Computed values

In the lab, Li2AgSb (F-43m) shows a volume of 17.83 Å³/atom (diffraction). Calculations on Li$_{2}$AgSb (F$\bar{4}$3m, No. 216) with r2SCAN+rVV10 yield a volume of 18 Å³/atom.

With r2SCAN, we obtain for GdBiO3 (R-3) a bulk modulus of 75 GPa.

Calculations on Ti$_{8}$Ga$_{2}$C$_{4}$Bi$_{3}$ (R3, No. 146) with r2SCAN yield a volume of 17 Å³/atom.

With r2SCAN, we obtain for MgCoFeO$_{4}$ (Imma, No. 74) a shear modulus of 85 GPa and a Young's modulus of 221 GPa.

With r2SCAN+rVV10, we obtain for Ba$_{2}$SrIn$_{2}$Se$_{6}$ (C2/m, No. 12) a density of 5.00 g/cm³, an energy above competing phases of 94 meV/atom and a cohesive energy of 4.11 eV/atom.

Calculations on W$_{2}$Te$_{3}$Se (Pmn2$_{1}$, No. 31) with r2SCAN+rVV10 yield a shear modulus of 24 GPa and a Young's modulus of 61 GPa.

With r2SCAN, we obtain for Cs$_{2}$Sn$_{2}$O$_{3}$ (I2$_{1}$3, No. 199) a bulk modulus of 22 GPa.

Calculations on CaAlSi$_{2}$ (P$\bar{3}$m1, No. 164) with r2SCANh yield a volume of 21 Å³/atom.